[optB86b-vdW] SnSiGe2 (R3m, rhombohedral), (11-20) surface plane, 8.4 Å thick hydrogen-passivated film: computed minimum vertical band gap = 1.157 eV
[HSE06] Hg4ZnTe5 (R3m, rhombohedral), (11-20) surface plane, 6.8 Å slab: computed minimum vertical band gap = 1.522 eV
[HSE06@PBE] indium(I) iodide, (010) film, approx. thickness 12 Å, K instead of the outermost In: computed minimum vertical band gap = 1.822 eV
[r2SCAN+rVV10] InOBr (Pmmn), sheet, 2 layers: computed minimum vertical band gap = 2.785 eV
[HSE03] Cd2P3I (C2/c, monoclinic): computed minimum vertical band gap = 2.142 eV [experiment: Cd2P3I (Cc): band gap = 1.83 eV]
[HSE06@PBE] monoclinic Ba2BiTaO6: computed minimum vertical band gap = 3.754 eV [experiment: Ba2BiTaO6 (R-3): band gap = 3.2 eV (film, 40 nm, optical absorption)]
[HSE06@PBE] tetragonal zirconium oxide, (100) surface plane, 9.0 Å slab: computed minimum vertical band gap = 4.920 eV [experiment: ZrO2 (tetragonal, P42/nmc): smallest direct gap = 5.87 eV (film, nanostructure, 5 nm layers in Al2O3 nanolaminate, Al2O3 absorption subtracted, optical transmission and reflection)]
[PBE] tetragonal thallium monoselenide, (101) surface plane, 10.8 Å slab: computed minimum vertical band gap = 0.959 eV [experiment: bulk TlSe (I4/mcm): smallest direct gap = 1.05 eV (along c, polarised optical measurement)]
[optB88-vdW] GeBiInTe4 (R3m, rhombohedral), sheet, layer number N = 1 (remark: doubtful: the gap is so narrow that the bands may be crossed or inverted): computed minimum vertical band gap = 0.735 eV
[HSE06+D3(BJ)] In3PAs2 (P3m1), (11-20) surface, 8.6 Å film: computed minimum vertical band gap = 1.562 eV [experiment: bulk In3PAs2 (alloy, F-43m): band gap = 0.7 eV (0 K, transmission edge and photoluminescence)]
[HSEsol] Cd2Hg3Se2Te3 (Cm, monoclinic), (010) surface plane, 4.6 Å slab: computed minimum vertical band gap = 2.205 eV
[HSE06@PBE] thortveitite-type Mg2As2O7 (C2/m), (110) surface, 10.3 Å film (remark: doubtful: differences from other cells or methods may come from unequal k-meshes, smearings or other settings): computed minimum vertical band gap = 5.114 eV